crystal  symmetry  system  method  remark  result  experiment
Zr₃N  P6₃22, hexagonal  -  SevenNet-0 (machine-learned potential)  -  B_0 136 GPa  -
Y₄GeBiSe₂  Imma, orthorhombic  (001) in-plane biaxial strain of -1%  r2SCAN  -  unit cell dimension a 8.325 Å; unit-cell edge length b 8.357 Å; c-axis length 11.96 Å; ρ 6.346 g/cm3; mean nearest-neighbour distance 2.918 Å; shortest center-to-vertex distance in the Y coordination polyhedron 2.885 Å  -
MnRhAsO  Pmmn, orthorhombic  AFM ↑↑↓↓  LDA  -  max. atomic spin moment m_s 2.842 Bohr magnetons  -
Al₆N₃PAs₂  P3m1, trigonal  -  r2SCAN  -  N(E) within ~0.4 eV of E_F 0.056 states/eV per atom  -
PbCrF₄  C2/m, monoclinic  -  r2SCAN  -  mean atomic volume 15.6 Å³/atom  -
La₂FeIr₄Sn₃  P-4m2, tetragonal  -  optB86b-vdW  -  N(E) within ~0.2 eV of E_F 0.706 states/eV per atom; spin polarization ratio near the Fermi energy -27.57 %; max. atomic spin moment m_s 2.686 Bohr magnetons  -
zirconium monotelluride  Fm-3m, cubic  -  rMS-RPBEl  -  mean atomic volume 24.9 Å³/atom  ZrTe (P-6m2): volume = 23.63 Å³/atom (diffraction)
wurtzite mercury telluride  -  -  MACE-MPA-0 (machine-learned potential)  -  mean atomic volume 37.1 Å³/atom  HgTe (F-43m): volume = 33.50 Å³/atom (diffraction)
ScAgHfSe4  Imma  -  r2SCAN  -  ΔH_f -1.41 eV per atom  -
UMo₆S₈  R-3, rhombohedral  (10-10) in-plane biaxial strain of +3%  PBEsol+SOC  -  N(E) within ~0.4 eV of E_F 0.505 states/eV per atom; max. atomic spin moment m_s 1.877 Bohr magnetons; magnitude of the largest atomic orbital magnetic moment 3.056 Bohr magnetons  -
NiMn₂TiO₆  R3, rhombohedral  -  PBEsol  -  mean atomic volume 9.8 Å³/atom  -
TaWMo₄CuIr  Pmm2, orthorhombic  (010) in-plane biaxial strain of +2%  HSE06  -  strain energy E_s 19.98 meV per atom; average in-plane stress (tensile positive) 10.20 GPa  -
AuGa  P2₁/m, monoclinic  -  HSE06  -  ΔH_f -0.20 eV per atom  -
Ag₂CuRu₂  I4/mmm, tetragonal  -  r2SCAN  -  ΔH_f 0.26 eV per atom  -
Sr4SeTe3  Cmmm  -1.2% uniaxial strain along [100]  HSE06  -  unit cell dimension a 9.218 Å; unit-cell edge length b 13.20 Å; c-axis length 4.686 Å; ρ 4.731 g/cm3; mean nearest-neighbour distance 3.256 Å; shortest center-to-vertex distance in the Te coordination polyhedron 3.287 Å  -
KGdSSe  R3m  -  LDA  -  magnetic moment per atom 1.75 μB per atom  -
ordered Rb₀.₅Li₀.₅HBrCl  C2, monoclinic  -1.2% [010] uniaxial strain  PBEsol  -  harmonic mean of the directional hole effective masses 1.545 m_0  -
Ti₃Al₇  C2/m, monoclinic  (001) in-plane biaxial strain of -2.4%  EAM (force field)  -  strain energy E_s 14.64 meV per atom; average in-plane stress (tensile positive) -6.070 GPa  -
La₂Rh₄FeAs₃  P-4m2, tetragonal  -  r2SCAN  -  magnetic moment per atom 0.29 μB per atom  -
MgZrCoIn  F-43m, cubic  -  PBEsol+DMFT  -  computed band-gap energy 0.35 eV  -
NbPt  P2/m  +3.38% shear strain between [001] and [010]  r2SCAN  -  N(E) within ~0.2 eV of E_F 0.536 states/eV per atom; strain energy E_s 5.326 meV per atom; τ 3.091 GPa  -
VRuCoPd  Pmmm  -  PET-OMat-S (machine-learned potential)  without LO-TO splitting  top zone-centre optical mode 236 cm^-1  -
V₂Al  I4/mcm, tetragonal  -  HSE06  doubtful  ΔH_f -0.01 eV per atom  -
ZnGa₂Po₄  C2, monoclinic  -  PBEsol  -  unit cell dimension a 8.628 Å; unit-cell edge length b 12.14 Å; c-axis length 6.106 Å; ρ 7.631 g/cm3; mean nearest-neighbour distance 2.733 Å  -
Mn₁₆PbGe  C2/m, monoclinic  -  AM05  -  mean atomic volume 11.1 Å³/atom  -
hcp lithium  P6₃/mmc, hexagonal  -  HSE06  -  c13 4.38 GPa; c33 30.44 GPa; c44 3.64 GPa; Poisson's ratio (Hill) 0.315; isotropic aggregate V_P 6.115 km/s; isotropic aggregate V_S 3.178 km/s  Li (Im-3m): longitudinal speed of sound = 6030 m/s, or 6.03 km/s, transverse speed of sound = 2.29 km/s (polycrystal, 295 K, ultrasonic pulse-echo); Li (cubic, Im-3m): Poisson's ratio = 0.3734 (298 K)
ErAuZn₄  F-43m, cubic  -  PBEsol  -  mean atomic volume 16.4 Å³/atom  -
V₈Cr  I4/mmm, tetragonal  -  PBEsol  -  c33 321.7 GPa; c44 16.80 GPa; Poisson's ratio (Hill) 0.415; isotropic aggregate V_P 6.170 km/s; isotropic aggregate V_S 2.350 km/s; Debye temperature (elastic) 340.0 K  -
krypton  P6₃/mmc, hexagonal  at p = 1 GPa  HSE06+D3  -  conduction-band effective mass 0.44 m_0  Kr (solid, Fm-3m) at ambient pressure: electron mass = 0.5 m_e (from Wannier series of methyl iodide impurity, impurity absorption spectra)
VCo₂Si  Fm-3m, cubic  -  PBEsol  -  ΔH_f -0.48 eV per atom  -
UV2  Fd-3m  +1.5% uniaxial strain along [001]  r2SCAN  -  ρ 11.71 g/cm3; mean nearest-neighbour distance 2.706 Å; shortest center-to-vertex distance in the U coordination polyhedron 3.003 Å; distance from U to its farthest first-shell neighbor 3.152 Å; average transverse strain -0.465 %  -
Cs2AgSbF6  Fm-3m  -  TASK  -  median photon energy of the optical transitions 12.52 eV  -